PbNa<sub>2</sub>Br<sub>4</sub> (Cmmm) was studied in r²SCAN, where its mass density equals 4.301 g cm⁻³, its mean nearest-neighbour distance equals 3.022 Å, its unit-cell edge length a equals 8.414 Å, its cell length b equals 12.16 Å, its cell parameter along the c axis equals 4.323 Å and its mean distance between the Br site and its first-shell neighbors equals 3.026 Å. Within HSE06, NbLi<sub>2</sub>AsO<sub>6</sub> (R-3) is found to have a mass density of 4.873 g cm⁻³, a mean nearest-neighbour distance of 1.867 Å, a unit-cell edge length a of 5.030 Å, a cell parameter along the c axis of 12.95 Å and an average As-site bond length (6 nearest neighbors) of 1.820 Å. Within r²SCAN, WMoSi<sub>2</sub>C<sub>4</sub> (P3m1) is found to have a mass density of 6.941 g cm⁻³, a mean nearest-neighbour distance of 1.921 Å, a unit-cell edge length a of 3.097 Å, a cell parameter along the c axis of 11.06 Å and an average Mo-site bond length (4 nearest neighbors) of 2.044 Å. GaAl (R-3m) was studied in PBEsol, where its mass density equals 4.798 g cm⁻³, its mean nearest-neighbour distance equals 2.811 Å, its unit-cell edge length a equals 2.935 Å, its cell parameter along the c axis equals 13.46 Å and its average Al-site bond length (12 nearest neighbors) equals 2.873 Å. MgAg<sub>5</sub> (R32) was studied in r²SCAN, where its mass density equals 8.954 g cm⁻³, its mean nearest-neighbour distance equals 2.899 Å, its unit-cell edge length a equals 5.038 Å, its cell parameter along the c axis equals 14.27 Å and its average Mg-site bond length (12 nearest neighbors) equals 2.911 Å. Within r²SCAN, AuRbCsSb (P2<sub>1</sub>/m) is found to have a mass density of 5.530 g cm⁻³, a mean nearest-neighbour distance of 3.164 Å, a unit-cell edge length a of 6.486 Å, a cell length b of 7.163 Å, a cell parameter along the c axis of 7.445 Å and an interaxial angle β in the conventional cell of 111.1 degrees. Within HSE06, Bi<sub>2</sub>Li<sub>2</sub>Rb<sub>3</sub>K (Pm) is found to have a mass density of 3.716 g cm⁻³, a mean nearest-neighbour distance of 3.254 Å, a unit-cell edge length a of 7.018 Å, a cell length b of 6.561 Å, a cell parameter along the c axis of 7.239 Å and an interaxial angle β in the conventional cell of 102.8 degrees. Within HSE06, Bi<sub>3</sub>Sr<sub>6</sub>IBr<sub>2</sub> (C2/m) is found to have a mass density of 5.046 g cm⁻³, a mean nearest-neighbour distance of 3.332 Å, a unit-cell edge length a of 8.463 Å, a cell length b of 14.65 Å, a cell parameter along the c axis of 8.146 Å and an interaxial angle β in the conventional cell of 110.3 degrees. Within r²SCAN, sodium nitrite (Imm2) is found to have a mass density of 2.238 g cm⁻³, a mean nearest-neighbour distance of 1.556 Å, a unit-cell edge length a of 3.464 Å, a cell length b of 5.381 Å, a cell parameter along the c axis of 5.493 Å and an average Na-site bond length (7 nearest neighbors) of 2.463 Å. Experiment gives it a density of 2.168 g/cm³ (body-centered orthorhombic) and a = 3.642, b = 5.375, c = 5.653 Å (diffraction, on the paper's own axes). IrCoSi<sub>4</sub> (R-3m) was studied in r²SCAN, where its mass density equals 7.277 g cm⁻³, its mean nearest-neighbour distance equals 2.312 Å, its unit-cell edge length a equals 3.854 Å, its cell parameter along the c axis equals 19.35 Å and its average Ir-site bond length (8 nearest neighbors) equals 2.445 Å. Rb3K3Te2F2 (Fmmm) was studied in r²SCAN, where its mass density equals 3.519 g cm⁻³, its mean nearest-neighbour distance equals 2.904 Å, its unit-cell edge length a equals 10.69 Å, its cell length b equals 10.80 Å, its cell parameter along the c axis equals 10.91 Å and its average distance d<sub>avg</sub> from Rb to the 2 nearest atoms equals 2.744 Å. Ta<sub>2</sub>Ba<sub>2</sub>Se<sub>2</sub>OF<sub>2</sub> (I4/mmm) was studied in r²SCAN, where its mass density equals 8.019 g cm⁻³, its mean nearest-neighbour distance equals 2.487 Å, its unit-cell edge length a equals 4.272 Å, its cell parameter along the c axis equals 19.26 Å and its average Ta-site bond length (2 nearest neighbors) equals 2.136 Å. Within PBEsol, Ni<sub>4</sub>Mg<sub>2</sub>AsP<sub>3</sub> (Amm2) is found to have a mass density of 5.504 g cm⁻³, a mean nearest-neighbour distance of 2.352 Å, a unit-cell edge length a of 5.659 Å, a cell length b of 5.352 Å, a cell parameter along the c axis of 8.988 Å and an average distance d<sub>avg</sub> from P to the 5 nearest atoms of 2.218 Å. GaPtW<sub>6</sub> (Pm-3) was studied in r²SCAN, where its mass density equals 18.30 g cm⁻³, its mean nearest-neighbour distance equals 2.542 Å, its unit-cell edge length a equals 4.988 Å and its average W-site bond length (14 nearest neighbors) equals 2.898 Å. Within r²SCAN, CaBa<sub>2</sub>SbBr<sub>2</sub>Cl (P4/mmm) is found to have a mass density of 3.718 g cm⁻³, a mean nearest-neighbour distance of 3.220 Å, a unit-cell edge length a of 6.635 Å, a cell parameter along the c axis of 6.408 Å and an average Ba-site bond length (6 nearest neighbors) of 3.280 Å. Al<sub>2</sub>ZnCu<sub>2</sub>Se<sub>5</sub> (Cm) was studied in r²SCAN, where its mass density equals 4.874 g cm⁻³, its mean nearest-neighbour distance equals 2.393 Å, its unit-cell edge length a equals 20.49 Å, its cell length b equals 3.942 Å, its cell parameter along the c axis equals 5.626 Å and its interaxial angle β in the conventional cell equals 105.9 degrees.